First-principles data

HSE06 gives K₂ZnGeH(SH)S₃ (P1̄) a calculated least direct gap of 4.12 eV and a calculated band gap with spin-orbit coupling of 4.11 eV. r2SCAN predicts that BiMoO₄ (P2₁/c) has a volume of 13.8 Å³/atom. r²SCAN+rVV10 gives La4InSb2 (I-42d) an energy of formation of -1.07 eV/atom. r2SCAN predicts that a (1 1 0)-oriented Nb₄CoSi surface (P4/mcc) (remark: on the second side of (110), next to Nb, at a higher saddle than the lowest, with the bond at 1.22 Å) has a transition-state energy for splitting N2 in r2SCAN of -1.615 eV. When Ca2MgSi2O7 (P-421m) is measured, the optical gap is 7.0 eV (roughly, between 10 K and room temperature, from the excitation spectra of Eu²⁺). HSE06 predicts that åkermanite (dicalcium magnesium disilicate) has a calculated band gap of 6.26 eV. r²SCANh gives Mo₁₁CoSi₂₄ (P1) a largest atomic moment of 1.23 μB and a magnetisation of 0.00 T. r2SCAN predicts that LaIr₇ (Fm3̄m) has a shear modulus of 157 GPa and a Young's modulus of 397 GPa. r2SCAN gives a (0 0 1)-oriented Nb₃N surface (Pnma) a surface energy of 2.72 J/m2. r2SCAN predicts that a (2 0 1̄)-oriented Y₂Nb₂C₃ surface (C2/m) has a work function of 2.80 eV. r2SCAN predicts that LaNiAu₂ (Cmcm) has a density of 12.46 g/cm³, an energy above competing phases of 45 meV/atom, a cohesive energy of 4.48 eV/atom and a states at Fermi level of 0.51 per eV per atom. r2SCAN gives LaGe₃ (Cmcm) a net moment of 0.00 μB/atom. HSE06 gives SrTiV₂O₈ (C2/m) a calculated band gap of 3.82 eV. In experiments on CaTe (Fm-3m), the formation enthalpy is -263.6 kJ/mol (B1, 298.15 K). HSEsol gives rock-salt calcium monotelluride (Fm3̄m) an energy of formation of -1.86 eV/atom. r2SCAN predicts that Al₁₆Sn₇VO₃₂ (Cm) has a volume of 13.8 Å³/atom. r2SCAN gives TiSnO₄ (P4̄2₁m) an energy of formation of -2.56 eV/atom. r2SCAN gives the (101) surface of ZnGaAlS4 (I-4) (remark: may be polar) a surface energy of 0.66 J/m2. r2SCAN predicts that a (1 0 1̄)-oriented Ba₂Ca₂Bi₃ surface (C2/m) (remark: on (10−1), next to Ba, Bi and Ca) has a barrier to splitting adsorbed N2 in r2SCAN of 2.87 eV, a barrier to splitting gaseous N2 in r2SCAN of 2.62 eV, an energy of N2's fragments side by side in r2SCAN of 1.72 eV and a transition-state energy for splitting N2 in r2SCAN of 2.618 eV. r²SCAN+U gives W₇MoSi₁₆O₄₈ (C2) a volume of 12.3 Å³/atom. r2SCAN predicts that ZnSc₆S₄ (C2/m) has a bulk modulus of 84 GPa. r2SCAN predicts that SrPd₆Sb₄ (P6̄m2) has a volume of 19.9 Å³/atom. r²SCAN (on a learned potential's structures, which DFT didn't relax again where its forces were small, with any size correction from that potential's own relaxations) predicts that SrGd2O4 (Pnma) (remark: here with no correction for the supercell's size) has a migration barrier for O by vacancies along the easiest path of 0.62 eV. r2SCAN predicts that a neutral N-site vacancy (VN) in CaY₂NS₂ (P3̄m1) has a change of the net moment by a vacancy of 0.00 μB. r²SCANh gives Cd₈PbGe₇P₁₆ (I4̄) an energy of formation of -0.15 eV/atom. DD-RSH-CAM with spin-orbit coupling predicts that In2TeSe (R3m) has a calculated band gap of 1.16 eV.